Q: What does DFT-PBE give for W₄Ti (space group I4/m, #87)?
A: The c-axis resistivity scaling figure of merit (ρ0λ) is 7.795 10⁻¹⁶ Ω m².

Q: What does DFT-PBEsol give for Pb₂TiMoO₆ (space group Fm3̄m, #225) (remark: doubtful)?
A: The largest atomic spin magnetic moment is 0.001 μB.

Q: What does HSEsol give for Pb₂TiSnO₆ (space group P4/mmm, #123) (9 GPa)?
A: The theoretical minimum vertical band gap is 2.993 eV.

Q: What does DFT-PBEsol give for La₃YO₆ (space group Pm, #6) (under biaxial strain of -1.5% in the (001) plane)?
A: The E_strained − E_unstrained is 2.753 meV/atom and the direction-averaged in-plane stress σip (positive for tension) is -1.837 GPa.

In experiments on unstrained ZnO (adamantine, P63mc), the band gap is 3.3 eV (300 K).
Q: What does GW (G0W0@PBE) give for wurtzite zinc monoxide (space group P6₃mc, #186) (+1.5% [112̄0] uniaxial strain)?
A: The theoretical band gap Eg is 2.0 eV.

Q: What does DFT-PBEsol give for epsilon-FeSi (space group P213)?
A: The volume per atom is 11 A^3/atom.

Task: estimate the PET-OMat-S (machine-learned potential) result for PtPd₂NiGe₄ (space group Pm, #6).
Answer: lowest ω_opt(Γ) (< 0 if imaginary) 78.74 1/cm

Task: estimate the HSE06@PBE result for In2GaAlO6 (space group R3) (-1.5% uniaxial strain along [1-100]).
Answer: theoretical band gap Eg 3.8 eV

Measurements on unstrained SiC (alpha, wurtzite, P63mc) find a hole mass of 1 m_e (300 K).
Task: estimate the DFT (r2SCAN) result for 8H-SiC (space group P63mc) (-1.5% uniaxial strain along [11-20]).
Answer: directionally averaged hole effective mass (harmonic mean) 0.633 m₀

Q: What does DFT (LDA) give for GaSb (space group I4mm) (at 1.5 GPa)?
A: The N(EF) is 0.509 states/eV per atom and the average electron speed at the Fermi level is 8.790 10⁵ m/s.

Task: estimate the DFT-PBEsol result for NaSi (sodium monosilicide) (space group Pm3̄m, #221).
Answer: density ρ 2.167 g/cm³, ⟨dNN⟩ 2.940 Å, lattice constant a 3.395 Å and min. NN distance for Na 2.940 Å

Task: estimate the PET-OMAD-S (machine-learned potential) result for VCoSi (space group Pnma, #62) (under biaxial strain of -0.5% in the (001) plane).
Answer: E_strained − E_unstrained 0.704 meV/atom and direction-averaged in-plane stress σip (positive for tension) -1.942 GPa

Task: estimate the DFT (LDA) result for rhombohedral ferric fluoride.
Answer: magnetic moment 0.0 μ_B/atom

Measurements on PtSi (Pnma) find a volume of 14.79 Å³/atom (diffraction).
Q: What does DFT-PBEsol give for orthorhombic PtSi (space group Pnma)?
A: The volume per atom is 15 A^3/atom.

Task: estimate the Stillinger-Weber (force field) result for an atomically thin sheet of MoTe₂ (molybdenum(IV) telluride) (uniaxial strain εyy = -1.6%, y in-plane and ⊥ shortest lattice vector).
Answer: lowest ω_opt(Γ) (< 0 if imaginary) 116.6 1/cm

Task: estimate the DFT-PBEsol result for IrO₂ (iridium(IV) oxide) (space group P4₂/mnm, #136).
Answer: density of states N(E) averaged over approximately EF ± 0.2 eV 0.473 states/eV per atom

Task: estimate the MACE-MPA-0+D3(BJ) (machine-learned potential) result for Al₂TeSe (space group R3m, #160).
Answer: lowest ω_opt(Γ) (< 0 if imaginary) 59.12 1/cm

Task: estimate the DFT (r2SCAN) result for CsSnF₃ (cesium trifluorostannate) (space group Pm3̄m, #221).
Answer: Voigt–Reuss–Hill shear modulus 17.81 GPa, Young's modulus (Voigt–Reuss–Hill average) 47.55 GPa, c11 88.43 GPa, c12 27.88 GPa and c44 12.30 GPa

Q: What does CHGNet 0.3.0 (machine-learned potential) give for corundum-type In2O3 (space group R-3c) (+3% biaxial strain in the (0001) plane, other dimensions held)?
A: The E_strained − E_unstrained is 22.97 meV/atom and the direction-averaged in-plane stress σip (positive for tension) is 8.992 GPa.

In the lab, ScN (Fm-3m) at ambient pressure shows a volume of 11.39 Å³/atom (diffraction).
Task: estimate the PET-OMAD-S (machine-learned potential) result for rocksalt scandium(III) nitride (space group Fm3̄m, #225) (10 GPa).
Answer: volume per atom 11 A^3/atom

Q: What does HSE06@PBE give for double perovskite barium magnesium tungstate ((001) in-plane biaxial strain of +1.6%, no out-of-plane cell relaxation)?
A: The theoretical minimum vertical band gap is 4.704 eV.

Q: What does DFT (LDA) give for Cd₃HgZn₂S₆ (space group P3m1, #156) (remark: doubtful: it includes the strain energy of another functional's geometry)?
A: The formation enthalpy is -0.6 eV per atom.

Q: What does DFT (LDA) give for Na₂PbO₂ (sodium plumbite) (space group P2₁2₁2₁, #19) (remark: doubtful: it includes the strain energy of another functional's geometry)?
A: The formation enthalpy is -1.5 eV per atom.

In experiments on unstrained CoFe (Pm-3m), the volume is 11.66 Å³/atom (diffraction).
Q: What does PET-OMat-S (machine-learned potential) give for CoFe (space group Cmmm, #65) (+0.5% [001] uniaxial strain)?
A: The volume per atom is 11 A^3/atom.

Task: estimate the rev-vdW-DF2 result for h-boron nitride (+1% [11̄00] uniaxial strain).
Answer: lowest ω_opt(Γ) (< 0 if imaginary) 35.04 1/cm

Task: estimate the MACE-MPA-0 (machine-learned potential) result for NaGa2 (space group I4/mmm) (remark: doubtful: it relaxed to a cell whose proportions differ from the given one's by over 8%).
Answer: lowest ω_opt(Γ) (< 0 if imaginary) 82.42 1/cm

Q: What does PBE+D3(BJ) give for SnSi₄C₅ (space group Imm2, #44) (under biaxial strain of -3% in the (001) plane)?
A: The theoretical band gap Eg is 0.5 eV.

Q: What does DFT (r2SCAN) give for MgSiN2 (space group R3m) (remark: doubtful: it includes the strain energy of another functional's geometry)?
A: The formation enthalpy is -1.0 eV per atom.

Q: What does rev-vdW-DF2 give for Nb₂WMoSe₈ (space group Pmm2, #25) (under biaxial strain of +0.5% in the (010) plane)?
A: The volume per atom is 21 A^3/atom.

Task: estimate the DFT (r2SCAN) result for GaAlN₂ (space group Pmc2₁, #26).
Answer: conduction-band effective mass 0.26 m₀

Task: estimate the DFT-PBE result for Bi₃V₃N₈ (space group Pm, #6) (+2.4% strain along [100], no Poisson relaxation).
Answer: directionally averaged hole effective mass (harmonic mean) 0.739 m₀, E_strained − E_unstrained 1.406 meV/atom and uniaxial stress (tension positive) 1.275 GPa

Measurements on Hg (P21/c) find a volume of 45.13 Å³/atom (diffraction).
Q: What does DFT (LDA) give for Hg (space group P6/mmm)?
A: The volume per atom is 23 A^3/atom.